Task: estimate the PBE0@PBE result for orthorhombic LaTaO₄ (biaxially strained by -3.6% in the (001) plane).
Answer: calculated E_g (direct) 6.335 eV

Q: What does DFT-PBE give for ZrTiO4 (P21212) (-1.5% biaxial strain in the (010) plane)?
A: The volume per atom is 11 A^3/atom.

Task: estimate the HSE06@PBE result for fluorite-type SrBr₂.
Answer: calculated bandgap energy 5.2 eV

Task: estimate the PBE+D3(BJ) result for rock-salt LiCl (biaxially strained by -2% in the (001) plane) (remark: without LO-TO splitting).
Answer: highest optical phonon frequency at Γ 274 1/cm
In experiments on LiCl (Fm-3m), the highest zone-centre phonon is 201 cm⁻¹ (film, far-infrared transmission).